Computed values

- Ba3Al2Sn2 in Immm, +0.8% biaxial strain in the (001) plane: r²SCAN longest Al–X distance (X = first-shell neighbor) 2.779 Å, perpendicular strain ε_⊥ along the (001) normal -0.458 %
- Sc3InO6 in Pc, monoclinic: SevenNet-0+D3(BJ) (machine-learned potential) VRH shear modulus G 75.46 GPa, E_Hill 197.5 GPa, polycrystalline Poisson's ratio ν (Hill average) 0.309, polycrystalline P-wave velocity 7.433 km/s, polycrystalline transverse sound velocity 3.910 km/s, θ_D from the mean sound velocity 574.5 K
- YInN2 in C2/m, monoclinic: GGA-PBE theoretical electronic band gap 0.61 eV
- C15 CaAl2: DFT-LDA average DOS within approximately ±0.2 eV of the Fermi level 0.448 states/eV per atom, VRH shear modulus G 46.20 GPa, E_Hill 110.2 GPa, C11 120.2 GPa, C12 29.34 GPa, C44 46.73 GPa [expt.: Young's modulus 85.5 GPa (nanoindentation), C11 97 GPa]
- sulfur (S) in P3221, trigonal, +3% strain applied along the [1-100] axis: PET-MAD-S 1.6+D3(BJ) (machine-learned potential) atomic volume 25.4 Å^3/atom [expt.: unstrained S (Fddd): volume 25.78 Å³/atom (diffraction)]
- sodium metaborate (NaBO2) in P21/c, monoclinic: SevenNet-l3i5 (machine-learned potential) lowest optical phonon frequency at Γ (imaginary shown as negative) 25.64 cm⁻¹
- ordered Ga0.5Al0.5Sb in Cm, monoclinic, (001)-plane biaxial strain: +2%: GGA-PBE theoretical electronic band gap 0.00 eV
- ordered In0.75Ga0.25Te0.5Se0.5 in F222, orthorhombic: DFT-LDA formation energy from the elements -0.28 eV atom⁻¹
- YAl3O6 in R3, rhombohedral: r²SCAN atomic volume 9.6 Å^3/atom
- barium aluminum tantalate (Ba2AlTaO6) in P4/mmm, tetragonal: r2SCAN+D3(BJ)-ATM formation energy from the elements -3.29 eV atom⁻¹
- YScTa2Ga4As4 in C222, orthorhombic: GGA-PBEsol average DOS within approximately ±0.4 eV of the Fermi level 0.429 states/eV per atom
- V2InC in P63/mmc, +3% uniaxial strain along [1-100], other dimensions held: GGA-PBE average DOS within approximately ±0.2 eV of the Fermi level 0.787 states/eV per atom, strain energy 10.85 meV atom⁻¹, axial stress under uniaxial loading (tensile positive) 7.417 GPa
- ordered Sc0.5In0.25Al0.25N in Pmmm, orthorhombic, (001)-plane biaxial strain: -0.75%: GGA-PBEsol hole eff. mass (directional harmonic avg.) 0.320 m0, strain energy 1.852 meV atom⁻¹, average in-plane normal stress (+ tensile, − compressive) -3.438 GPa
- w-BN in P63mc: GGA-PBE theoretical electronic band gap 5.28 eV [expt.: BN (hexagonal, P63/mmc): band gap 6.4 eV (approximate)]
- HYO2 in Pmn21, orthorhombic: PBE0@PBE theoretical minimum vertical band gap 7.355 eV
- Ga3PSb2 in P3m1, trigonal: PBEsol+D3(BJ) (remark: doubtful: it includes the strain energy of another functional's geometry) formation energy from the elements -0.10 eV atom⁻¹